We ran DFT-LDA on GeSi6Sn (space group #8) (ordering with Cm symmetry, 67% of pairs unlike) and found that its volume is 21.3 Å³/atom.

We ran rigid-ion Morse (force field) on SrTiO3 (space group Amm2) (+1.5% uniaxial strain along [001]) (remark: doubtful) and found that its volume is 12.2 Å³/atom. As measured, unstrained SrTiO3 (Pm-3m) has a volume of 11.91 Å³/atom (diffraction).

When Cu4ScY3 (space group #229) (biaxially strained by -3% in the (001) plane) is calculated with GGA-PBE, the volume is 19.5 Å³/atom.

We ran PET-OMAD-S (machine-learned potential) on C4Nb3Ta (space group #187) and found that its volume is 12.9 Å³/atom.

When antifluorite dimagnesium plumbide (at p = 2 GPa) is calculated with SevenNet-0 (machine-learned potential), the volume is 26.2 Å³/atom. Measurements on Mg2Pb (Fm-3m) at ambient pressure find a volume of 26.62 Å³/atom (diffraction).

We ran PET-OMAD-S (machine-learned potential) on Zr2TiN3 (space group P2/m) and found that its volume is 11.0 Å³/atom.

We ran EAM (force field) on Co11Mo2NiTa2 (space group #38) and found that its volume is 12.1 Å³/atom.

We ran PET-OMat-S (machine-learned potential) on NiAgCu (space group P3m1) and found that its volume is 13.5 Å³/atom.

We ran GGA-PBE on AsNb4P3 (space group #8) (biaxially strained by -0.8% in the (100) plane) and found that its volume is 16.3 Å³/atom.

We ran CHGNet 0.3.0 (machine-learned potential) on hafnium titanate (HfTiO4) (space group #166) and found that its volume is 10.2 Å³/atom.

We ran DFT-LDA on BaHfO6SrTi (space group #216) and found that its volume is 12.7 Å³/atom.

We ran MACE-MPA-0 (machine-learned potential) on zincblende zinc telluride (at p = 3 GPa) and found that its volume is 28.2 Å³/atom. As measured, ZnTe (F-43m) at ambient pressure has a volume of 28.22 Å³/atom (diffraction).

When Al3Ga3In2N8 (space group #6) (ordering with Pm symmetry, 53% of pairs unlike) is calculated with r²SCAN, the volume is 12.0 Å³/atom.

When Cd2HgTe3 (space group #119) is calculated with SevenNet-0 (machine-learned potential), the volume is 36.6 Å³/atom.

We ran GGA-PBE on As2Ga5P3 (space group #160) (uniaxially strained by -1.5% along [1-100]) and found that its volume is 21.8 Å³/atom.

We ran GFN1-xTB (tight binding) on SiSn (space group #186) and found that its volume is 27.5 Å³/atom.

When SSn3Te2 (space group #164) is calculated with GGA-PBE, the volume is 30.0 Å³/atom.

When Cd2O8SSe (space group #38) (biaxially strained by +0.8% in the (001) plane) is calculated with PBE+D3(BJ), the volume is 14.1 Å³/atom.

We ran PET-OMat-S (machine-learned potential) on Fe3Si (space group Fm-3m) and found that its volume is 10.9 Å³/atom. In experiments on it, the volume is 11.24 Å³/atom (diffraction).

When C3Si2Sn (space group #156) is calculated with PW91, the volume is 12.6 Å³/atom.

We ran PET-OMAD-S (machine-learned potential) on SSeTe2Zn4 (space group #6) (at p = 0.5 GPa) and found that its volume is 24.1 Å³/atom.

When Al5As4Sb (space group I-4m2) (+0.5% biaxial strain in the (001) plane) is calculated with PET-MAD-S 1.6 (machine-learned potential), the volume is 24.3 Å³/atom.

When CoIrNiSi6 (space group #107) (at p = 12 GPa) is calculated with DFT-LDA, the volume is 12.5 Å³/atom.

We ran GGA-PBEsol on In3Al2As5 (space group Cm) (+0.75% biaxial strain in the (001) plane) and found that its volume is 26.1 Å³/atom.